{"compound": "rhombohedral HgCdSeTe", "space_group": "R3m, No. 160", "system": "-0.5% uniaxial strain parallel to [0001]", "method": "PBEsol", "calculated energy band gap [eV]": 0.00}
{"compound": "orthorhombic SnTi₃", "system": "+1% biaxial strain parallel to (010)", "method": "PBE", "longest Ti–neighbour distance in the first coordination sphere [Å]": 3.021, "perpendicular strain ε⊥ along the (010) normal [%]": -1.061}
{"compound": "rhombohedral ordered Ga₀.₅Al₀.₅Sb", "space_group": "R3m, No. 160", "method": "GW (G₀W₀@PBE)", "calculated energy band gap [eV]": 0.94}
{"compound": "PtPdSTe", "space_group": "R3m", "method": "vdW-DF-cx", "electronic density of states near the Fermi level (within about 0.2 eV) [states/eV per atom]": 0.561, "Fermi velocity averaged over the Fermi surface [10⁵ m/s]": 5.568}
{"compound": "hexagonal Zn₂MgTe₃", "space_group": "P6₃mc, No. 186", "method": "r2SCAN", "hole effective mass (harmonic mean over directions) [mₑ]": 0.318}
{"compound": "orthorhombic Ga₆Co₂RuLa", "space_group": "Cmcm, No. 63", "method": "PBE", "total magnetic moment per atom [μ_B/atom]": 0.10}
{"compound": "orthorhombic TaLuO₄", "space_group": "Pmn2₁, No. 31", "method": "PBE", "average volume per atom [A^3/atom]": 21.3, "measured": "TaLuO4 (P2/c): volume 11.92 Å³/atom (diffraction)"}
{"compound": "NbMoN2", "space_group": "P-3m1", "system": "+2% biaxial strain in the (0001) plane", "method": "AM05", "electronic density of states near the Fermi level (within about 0.2 eV) [states/eV per atom]": 0.399, "Fermi velocity averaged over the Fermi surface [10⁵ m/s]": 5.833, "elastic strain energy [meV per atom]": 17.86, "mean biaxial stress (tension positive) [GPa]": 13.10}
{"compound": "rhombohedral Ni₂Al₃", "space_group": "R-3m, No. 166", "system": "+1% uniaxial strain parallel to [0001]", "method": "PET-OMat-S (machine-learned potential)", "average volume per atom [A^3/atom]": 13.7}
{"compound": "Ge₃S₄Se₂", "system": "nanosheet, constrained to the Sn₃S₄Se₂ lattice", "method": "PBEsol", "calculated smallest direct gap [eV]": 0.464}
{"compound": "orthorhombic ordered Sn₀.₁Si₀.₄Ge₀.₅", "space_group": "Imm2, No. 44", "method": "PET-OMAD-S (machine-learned potential)", "lowest zone-centre optic mode frequency (negative when imaginary) [cm-1]": 50.41}
{"compound": "Cs2Ni3P2I2", "space_group": "Fmm2", "system": "at 0.5 GPa", "method": "PBEsol", "remark": "doubtful", "hole effective mass (harmonic mean over directions) [mₑ]": 3.917}
{"compound": "orthorhombic GaTlSeTe", "space_group": "Fmmm, No. 69", "system": "+2% [100] uniaxial strain, lateral dimensions fixed", "method": "PBE", "hole effective mass (harmonic mean over directions) [mₑ]": 0.514, "elastic strain energy [meV per atom]": 2.350, "σ_uniaxial (tensile > 0) [GPa]": 1.312}
{"compound": "orthorhombic Zr₂SrBaO₆", "space_group": "Imm2, No. 44", "system": "-3% biaxial strain parallel to (010)", "method": "PBEsol", "average volume per atom [A^3/atom]": 13.6}
{"compound": "rhombohedral AlGa₂ScO₆", "space_group": "R3, No. 146", "method": "PBE", "remark": "doubtful: it includes the strain energy of another functional's geometry", "formation energy [eV/atom]": -2.48}
{"compound": "rhombohedral ordered Mg₀.₅Zn₀.₅O", "space_group": "R-3m, No. 166", "system": "+2.4% uniaxial strain parallel to [0001]", "method": "PBE0@PBE", "calculated smallest direct gap [eV]": 5.050, "measured": "Mg0.5Zn0.5O (alloy, P63mc): band gap 4.5 eV (film)"}
{"compound": "L12 Cu₃Pd", "space_group": "Pm-3m, No. 221", "method": "PBEsol", "a [Å]": 3.656, "density [g/cm³]": 10.09, "nearest-neighbor distance averaged over all atoms [Å]": 2.585, "shortest Pd–neighbor distance in the first coordination shell [Å]": 2.585, "longest Pd–neighbour distance in the first coordination sphere [Å]": 2.585, "measured": "a = 3.7 Å (L1_2 (AuCu3 type), composition approximate)"}
{"compound": "monoclinic Al₂SiO₅", "space_group": "C2/c, No. 15", "method": "PBEsol", "calculated energy band gap [eV]": 5.88, "measured": "Al2SiO5 (Pnma): band gap 9.1 eV (single crystal, XPS valence edge plus core-level electron energy loss onset)"}
{"compound": "orthorhombic V₃HfO₈", "space_group": "Pmmm, No. 47", "method": "r2SCAN", "total magnetic moment per atom [μ_B/atom]": 0.25}
{"compound": "HfTiGe2Si2", "space_group": "C2", "system": "-1.6% uniaxial strain along [001]", "method": "r2SCAN", "a [Å]": 5.012, "b-axis length [Å]": 8.622, "c-axis length [Å]": 4.993, "density [g/cm³]": 7.522, "nearest-neighbor distance averaged over all atoms [Å]": 2.603, "shortest Ti–neighbor distance in the first coordination shell [Å]": 2.621}
{"compound": "monoclinic AgW₃", "space_group": "P2/m, No. 10", "system": "+2% biaxial strain parallel to (010)", "method": "AM05", "electronic density of states near the Fermi level (within about 0.2 eV) [states/eV per atom]": 0.685, "elastic strain energy [meV per atom]": 16.76, "mean biaxial stress (tension positive) [GPa]": 8.104}
{"compound": "In3BN4", "space_group": "Pm", "method": "PET-OMAD-S (machine-learned potential)", "average volume per atom [A^3/atom]": 12.8}
{"compound": "CuPt-ordered InAlP2", "space_group": "R3m", "system": "-3.6% biaxial strain in the (0001) plane, other dimensions held", "method": "PBEsol", "nearest-neighbor distance averaged over all atoms [Å]": 2.358, "shortest Al–neighbor distance in the first coordination shell [Å]": 2.317, "longest Al–neighbour distance in the first coordination sphere [Å]": 2.350}
{"compound": "Pt2In3", "space_group": "P-3m1", "method": "PBE", "formation energy [eV/atom]": -0.47}